| Crystal | Space group | System | experiment | Theory | Remark | Result |
|---|---|---|---|---|---|---|
| monoclinic NiPd7B4 | Cm, no. 8 | uniaxial [001] strain of -0.8% | - | PET-MAD-S 1.6 (machine-learned potential) | - | energy relative to the unstrained cell 0.474 meV/atom; uniaxial stress, positive in tension -1.527 GPa |
| rhombohedral Ta7Zn6 | R-3m, no. 166 | - | - | GGA-PBEsol | - | volume 15.5 Å³ per atom |
| tetragonal Au3SiTe4 | I-42m, no. 121 | - | - | PET-OMat-S (machine-learned potential) | - | formation energy -0.06 eV per atom |
| zinc blende ZnS | - | - | volume 19.78 Å³/atom (diffraction) | Stillinger-Weber (force field) | - | volume 19.7 Å³ per atom |
| hexagonal RbGeBi | P63mc, no. 186 | - | - | SevenNet-0 (machine-learned potential) | without LO-TO splitting | highest zone-center phonon 136 cm⁻¹ |
| IrGe | Pnma | - | - | LDA | - | density of states within about 0.2 eV of the Fermi level 0.544 states/eV per atom |
| YTeS | Cm | - | - | r²SCAN | - | formation energy -1.61 eV per atom |
| cubic MgZnC | P-43m, no. 215 | - | - | mBJ | - | hole mass (harmonic mean over directions) 0.603 m_e; median energy of the optical transitions 5.132 eV |